First-principles data

| Crystal | Space group | Functional | Result | measured |
|---|---|---|---|---|
| SnNbS2 | P-3m1 | r²SCAN | volume per atom 21 A^3/atom | SnNbS2 (P63/mmc): volume 20.78 Å³/atom (diffraction) |
| LiSbO2 | C2/c | HSE06 | theoretical band-gap energy 2.8 eV | - |
| (011) vanadium monoarsenide surface | Cmcm | r²SCAN | vacuum work function 4.6 eV | - |
| KSr2Br5 | I4/mcm | HSE06 | theoretical Eg (direct) 5.47 eV | - |